DFT results

PBEsol predicts that Ti5Ga (Cmmm) (+1% uniaxial strain along [001]) has a density of states within about 0.2 eV of the Fermi level of 1.260 states/eV per atom, an energy relative to the unstrained cell of 0.470 meV/atom and a uniaxial stress, positive in tension of 0.748 GPa.
PBEsol predicts that PdNiF6 (R-3) (+0.75% shear strain between [0001] and [11-20]) has a largest spin moment on one atom of 1.547 μB, an energy relative to the unstrained cell of 0.121 meV/atom and a shear stress of 0.441 GPa.
HSE06 predicts that WV2C2 (R-3m) (remark: without LO-TO splitting) has a highest zone-center phonon frequency of 677 cm-1.
B1WC gives CaPbS2 (R-3m) a calculated band gap of 2.43 eV.
PBEsol gives Sn7Se5Te2 (R-3m) (+6.75% shear strain between [11-20] and [0001]) a lowest optical phonon at the zone centre (negative if imaginary) of -40.30 cm⁻¹.
PBEsol gives Ga2Al2N3As (P3m1) (+2% biaxial strain in the (0001) plane) a volume of 13.5 Å³/atom.
HSE06 gives MnSiO3 (Pmma) (on the lattice of CuSiO3) a largest spin moment on one atom of 4.288 μB.
r2SCAN gives Ga2AlBSb4 (R3m) a volume of 26.3 Å³/atom.
PBE0 predicts that ordered Mg0.25Cd0.25Hg0.5Se (I-42m) (+1.6% uniaxial strain along [100]) has a calculated band gap of 1.67 eV.
HSE06+D3 predicts that gamma-GaSe (R3m) (-0.8% uniaxial strain along [11-20]) has a volume of 24.9 Å³/atom. Experiment gives unstrained GaSe (P63/mmc) a volume of 24.24 Å³/atom (diffraction).
MS0 gives Hf2AuNi (Amm2) a density of states within about 0.2 eV of the Fermi level of 0.825 states/eV per atom and a mean Fermi velocity of 2.797 10⁵ m/s.
r2SCAN gives K2CdSnS4 (I-4) (at 2 GPa) a static dielectric constant of 10.4.
AM05 gives ordered MgHf0.5Zr1.5In3 (I4mm) (at 3 GPa) a density of states within about 0.4 eV of the Fermi level of 0.557 states/eV per atom.
PBEsol predicts that hexagonal La2O3 (P-3m1) (-3% uniaxial strain along [11-20]) has a lowest optical phonon at the zone centre (negative if imaginary) of 102.2 cm⁻¹, a mean electronic relative permittivity of 4.874 and a long-wavelength refractive index (mean over directions) of 2.208. In experiments on unstrained La2O3 (P-3m1), the electronic permittivity is 4 (refractive index squared) and the refractive index is 1.89 (at 2000 nm).
PBEsol predicts that Be2Hg2Zn3Te7 (R3m) has a bulk modulus of 49 GPa.
optB86b-vdW gives Be2Ge2P3Sb (C2) a formation energy of -0.17 eV/atom.
r2SCAN gives chalcopyrite CdSiSb2 a volume of 30.3 Å³/atom.
r2SCAN gives ordered MgZn0.75Hg0.25As (P1) a mean electron effective mass of 0.20 m_e.
PBEsol gives IrPtAl2 (Cmme) (remark: without LO-TO splitting) a highest zone-center phonon frequency of 421 cm-1.
r2SCAN predicts that MgCu2HfTe4 (I-42m) (-3% biaxial strain in the (001) plane) has a volume of 29.2 Å³/atom.
LDA predicts that HfSnGe2O8 (Cmmm) (remark: doubtful: it includes the strain energy of another functional's geometry) has a formation energy of -2.47 eV/atom.
LDA predicts that infinite-layer LaNiO2 (-2.4% biaxial strain in the (001) plane) has a lowest optical phonon at the zone centre (negative if imaginary) of 95.68 cm⁻¹.
PBEsol gives Ga4BAs5 (R3m) (+1% uniaxial strain along [11-20]) (remark: without LO-TO splitting) a highest zone-center phonon frequency of 615 cm-1.
PBEsol gives CuNb2Sb3 (P-4m2) a volume of 19.3 Å³/atom.
LDA (VWN)+U gives Ba2LuFeO6 (Fm-3m) (remark: not the ground state) a net magnetic moment of 0.30 μB/atom.
r2SCAN gives ScTiZr6Cu4 (I4mm) (+2.4% biaxial strain in the (001) plane) a calculated band gap of 0.00 eV.
HSE06+BSE predicts that CsAgSeF6 (P312) has a binding energy of the lowest direct exciton of 2.907 eV and an energy of the lowest bright exciton of 2.593 eV.
r2SCAN predicts that TiV3CN3 (Pm-3m) has a formation energy of -1.21 eV/atom.
PBEsol predicts that NbPtCu4 (F-43m) (-1.6% biaxial strain in the (110) plane) has a density of states within about 0.2 eV of the Fermi level of 0.601 states/eV per atom, an energy relative to the unstrained cell of 7.562 meV/atom and a mean in-plane stress, positive in tension of -6.127 GPa.
PBEsol gives MoPd4 (I4/m) an elastic constant C33 of 321.8 GPa, an elastic constant C44 of 129.4 GPa, a Poisson's ratio (Hill average) of 0.321, a longitudinal speed of sound in a polycrystal of 5.491 km/s, a transverse speed of sound in a polycrystal of 2.817 km/s and an elastic Debye temperature of 385.2 K.
SevenNet-0 (machine-learned potential) predicts that Zn6S5O (Pm) has a volume of 18.8 Å³/atom.
r2SCAN+rVV10 predicts that tantalum trialuminide (P4/mmm) has a volume of 16.3 Å³/atom. When TaAl3 (I4/mmm) is measured, the volume is 15.75 Å³/atom (293 K, diffraction).